Within hybrid DFT (HSE06), orthorhombic MgPd5 (Cmmm, no. 65) (pressure: 3 GPa) (remark: without LO-TO splitting) is found to have a highest optical phonon frequency at Γ of 263 cm^-1.

orthorhombic Ga2BP3 (Imm2, no. 44) was studied in MACE-MPA-0+D3(BJ) (machine-learned potential) (remark: without LO-TO splitting), where its highest optical phonon frequency at Γ equals 527 cm^-1.

tetragonal perovskite strontium hafnate (under biaxial strain of +4.5% in the (100) plane) was studied in DFT (r2SCAN) (remark: without LO-TO splitting), where its highest optical phonon frequency at Γ equals 771 cm^-1.

Within DFT (r2SCAN), AgAlSe2 (P3m1) (on the lattice of AgAlS2) (remark: without LO-TO splitting) is found to have a highest optical phonon frequency at Γ of 428 cm^-1.

Cu2STe (R3m) was studied in PET-MAD-S 1.6 (machine-learned potential) (remark: without LO-TO splitting), where its highest optical phonon frequency at Γ equals 340 cm^-1.

Within DFT (r2SCAN), rhombohedral Ta2InC (R3m, no. 160) (remark: without LO-TO splitting) is found to have a highest optical phonon frequency at Γ of 652 cm^-1.

triclinic Na2CdZn3AlGaO8 (P1, no. 1) was studied in MACE-MPA-0 (machine-learned potential) (remark: without LO-TO splitting), where its highest optical phonon frequency at Γ equals 684 cm^-1.

BaAsF (Cmcm) (-1% biaxial strain in the (001) plane) was studied in hybrid DFT (HSE06) (remark: without LO-TO splitting), where its highest optical phonon frequency at Γ equals 250 cm^-1.

tetragonal BaAgSn3 (I4mm, no. 107) was studied in DFT (r2SCAN) (remark: without LO-TO splitting), where its highest optical phonon frequency at Γ equals 158 cm^-1.

Cs2RbAsF6 (Fm-3m) was studied in HSE12s+SOC (remark: without LO-TO splitting), where its highest optical phonon frequency at Γ equals 491 cm^-1.

Sc2SeTe (R-3m) was studied in DFT (PBEsol) (remark: without LO-TO splitting), where its highest optical phonon frequency at Γ equals 257 cm^-1.

monoclinic In4As2NP (Cm, no. 8) (pressure: 0.5 GPa) was studied in DFT (PBEsol) (remark: without LO-TO splitting), where its highest optical phonon frequency at Γ equals 456 cm^-1.

Within DFT (r2SCAN), famatinite-type Cu3AsSe4 (shear strain of +3% between the [110] and [001] directions) (remark: without LO-TO splitting) is found to have a highest optical phonon frequency at Γ of 229 cm^-1.

Within PET-MAD-S 1.6 (machine-learned potential), tetragonal InGaSb2 (P-4m2, no. 115) (remark: without LO-TO splitting) is found to have a highest optical phonon frequency at Γ of 212 cm^-1.

cubic MgZr3C (Pm-3m, no. 221) was studied in MACE-MPA-0 (machine-learned potential) (remark: without LO-TO splitting), where its highest optical phonon frequency at Γ equals 334 cm^-1.

Within DFT (PBEsol), Zr3Cu2 (I4/mmm) (remark: without LO-TO splitting) is found to have a highest optical phonon frequency at Γ of 230 cm^-1.

cubic Ca2AuBi (Fm-3m, no. 225) was studied in SOGGA (remark: without LO-TO splitting), where its highest optical phonon frequency at Γ equals 178 cm^-1.

Within HSE12s, tetragonal Ti3Au (P4/mmm, no. 123) (under biaxial strain of -1% in the (001) plane) (remark: without LO-TO splitting) is found to have a highest optical phonon frequency at Γ of 271 cm^-1.

vacancy-ordered double perovskite cesium zirconium bromide was studied in r2SCAN+D3(BJ) (remark: without LO-TO splitting), where its highest optical phonon frequency at Γ equals 226 cm^-1.

Within PET-OMAD-S (machine-learned potential), trigonal InAl3N2As2 (P3m1, no. 156) (remark: without LO-TO splitting) is found to have a highest optical phonon frequency at Γ of 665 cm^-1.

Within PET-MAD-S 1.6 (machine-learned potential), trigonal SiGe4C (P3m1, no. 156) (uniaxially strained by +2.25% along [1-100]) (remark: without LO-TO splitting) is found to have a highest optical phonon frequency at Γ of 639 cm^-1.

Within GAM, orthorhombic calcium trisulfide (Aea2, no. 41) (under biaxial strain of -2.25% in the (001) plane) (remark: without LO-TO splitting) is found to have a highest optical phonon frequency at Γ of 542 cm^-1.

oxide argyrodite Li6PO5Br (constrained to the Li6PO5Cl lattice) was studied in r2SCAN+D4 (remark: without LO-TO splitting), where its highest optical phonon frequency at Γ equals 1045 cm^-1.

Within DFT (PBEsol), VIrGe (F-43m) (remark: without LO-TO splitting) is found to have a highest optical phonon frequency at Γ of 235 cm^-1.

Within DFT (PBEsol), cubic Ti2CoIn (F-43m, no. 216) (remark: without LO-TO splitting) is found to have a highest optical phonon frequency at Γ of 263 cm^-1.

rhombohedral YZnPO (R-3m, no. 166) (shear strain of +6.75% between the [1-100] and [11-20] directions) was studied in HISS (remark: without LO-TO splitting), where its highest optical phonon frequency at Γ equals 490 cm^-1.

inverse perovskite Er3InN was studied in DFT (r2SCAN) (remark: without LO-TO splitting), where its highest optical phonon frequency at Γ equals 366 cm^-1.

anatase titanium dioxide (I4_1/amd, no. 141) (under biaxial strain of +1.6% in the (001) plane) was studied in DFT (PBEsol) (remark: without LO-TO splitting), where its highest optical phonon frequency at Γ equals 583 cm^-1. Experimentally, unstrained TiO2 (anatase, I41/amd) has a highest zone-centre phonon of 639 cm⁻¹ (powder, Raman).

Within DFT (r2SCAN), rhombohedral TaMo2CrO6 (R3, no. 146) (remark: doubtful; without LO-TO splitting) is found to have a highest optical phonon frequency at Γ of 635 cm^-1.

trigonal Sc2S (P-3m1, no. 164) (uniaxially strained by +1.2% along [1-100]) was studied in PET-MAD-S 1.6 (machine-learned potential) (remark: without LO-TO splitting), where its highest optical phonon frequency at Γ equals 320 cm^-1.

Within DFT (PBEsol), orthorhombic Nb6Cu3Ag (Amm2, no. 38) (remark: without LO-TO splitting) is found to have a highest optical phonon frequency at Γ of 252 cm^-1.

Within DFT (PBEsol), trigonal InGa5As6 (P31m, no. 157) (uniaxially strained by -1.5% along [11-20]) (remark: without LO-TO splitting) is found to have a highest optical phonon frequency at Γ of 271 cm^-1.